compound	symmetry	case	experiment	functional	remark	result
Ba<sub>2</sub>FeNbO<sub>6</sub>	Amm2	-	-	CHGNet 0.3.0 (machine-learned potential)	-	min. optical phonon freq. at Γ (imag. as negative) 73.20 cm⁻¹
LiMn<sub>2</sub>S<sub>4</sub>	Fd-3m	-	-	GGA-PBE	-	lattice constant a 9.871 Å; mass density 3.385 g/cc; mean nearest-neighbor separation 2.350 Å
Ba<sub>2</sub>Zn<sub>3</sub>As<sub>2</sub>O<sub>2</sub>	I4/mmm	-	-	GGA-PBEsol	-	formation enthalpy -1.3 eV/atom
Mn<sub>4</sub>ZnAlO<sub>8</sub>	F-43m	-	-	PBE+U	-	magnetization M 1.2 μB per atom
ordered Si<sub>0.5</sub>Ge<sub>0.5</sub>	Cm	-	Si0.5Ge0.5 (alloy, amorphous): optical gap = 1.43 eV (film, hydrogenated a-Si,Ge:H, about 50 at.% Ge, magnetron sputtered, Tauc plot)	HSE06@PBE	-	theoretical E<sub>g</sub> 1.1 eV
GeSe	-	atomically thin sheet, -1% uniaxial strain in its plane, at right angles to a shortest lattice vector	-	HSE	-	theoretical direct gap E<sub>g</sub>,dir 1.212 eV
Ga<sub>2</sub>Al<sub>2</sub>SnO<sub>8</sub>	C2/m	-	-	GGA-PBEsol	doubtful	hole effective mass (harmonic mean over directions) 3.320 mₑ
AlBAs<sub>2</sub>	I2<sub>1</sub>2<sub>1</sub>2<sub>1</sub>	-3% uniaxial strain along [001]	-	LAK	-	conduction-band effective mass 0.40 mₑ
PdIr	R-3m	-	-	revPBE	-	theoretical E<sub>g</sub> 0.0 eV
Ta<sub>2</sub>F	C2/m	-	-	r²SCAN	-	mass density 13.22 g/cc; mean nearest-neighbor separation 2.072 Å; lattice constant a 4.312 Å; lattice constant b 3.371 Å; cell parameter along the c axis 6.926 Å; conventional-cell β 108.1 deg
Ta4Co7Cu	C2/m	-1% biaxial strain in the (100) plane	-	GGA-PBEsol	-	average volume per atom 12 Å^3/atom
MnIr<sub>3</sub>	Cmcm	+2% biaxial strain in the (001) plane	-	GGA-PBEsol	-	first-shell Ir bond distance (max.) 2.803 Å; out-of-plane strain normal to (001) -1.219 %
Li2Ta2P3Cl3	Amm2	-	-	GGA-PBEsol	-	density of states N(E) averaged over approximately E<sub>F</sub> ± 0.2 eV 0.356 states/eV per atom
Cu<sub>3</sub>ZnO<sub>4</sub>	Imm2	-	-	MACE-MPA-0 (machine-learned potential)	-	average volume per atom 11 Å^3/atom
cubic Cs3Sb	Fm-3m	at 0.5 GPa	-	PET-OMAD-S (machine-learned potential)	-	average volume per atom 44 Å^3/atom
O3-NaCoO<sub>2</sub>	-	-3% uniaxial strain along [0001]	unstrained NaCoO2 (O3-type layered, R-3m): a = 2.886, c = 15.587 Å (300 K, hexagonal setting, synchrotron powder XRD)	GGA-PBEsol	-	lattice constant a 2.907 Å; cell parameter along the c axis 14.92 Å; mass density 5.196 g/cc; mean nearest-neighbor separation 2.014 Å; shortest Na–neighbor distance in the first coordination shell 2.282 Å; first-shell Na bond distance (max.) 2.282 Å
CoPtNi2	C2/m	-	-	r²SCAN	-	magnetization M 1.0 μB per atom
HfMoCN	P3m1	-3% biaxial strain in the (0001) plane, other dimensions held	-	GGA-PBEsol	-	theoretical E<sub>g</sub> 0.0 eV
YNi<sub>3</sub>	Pm-3m	-	-	AM05	-	formation enthalpy -0.2 eV/atom
Ag	Fm-3m	-	bulk modulus = 103.8 GPa (300 K, adiabatic)	GFN1-xTB (tight binding)	-	K<sub>0</sub> 113 GPa
SnPtS<sub>2</sub>Se<sub>2</sub>	-	atomically thin sheet	-	rSCAN	-	IP 6.4 eV
Hf2ZrTi2N5	Imm2	+1.6% biaxial strain in the (100) plane, other dimensions held	-	DFT-LDA	-	density of states N(E) averaged over approximately E<sub>F</sub> ± 0.2 eV 0.378 states/eV per atom; energy relative to the unstrained structure 11.74 meV per atom; mean in-plane stress (negative in compression) 10.64 GPa
CuO	Fm-3m	-	-	CHGNet 0.3.0 (machine-learned potential)	-	ω<sub>max</sub>(Γ) of the simulation cell 430.0 cm⁻¹
Sc2AlN3	P-3m1	P3m1 order with 33% unlike pairs	-	GGA-PBEsol	-	mass density 4.311 g/cc; mean nearest-neighbor separation 2.153 Å; lattice constant a 3.075 Å; cell parameter along the c axis 14.95 Å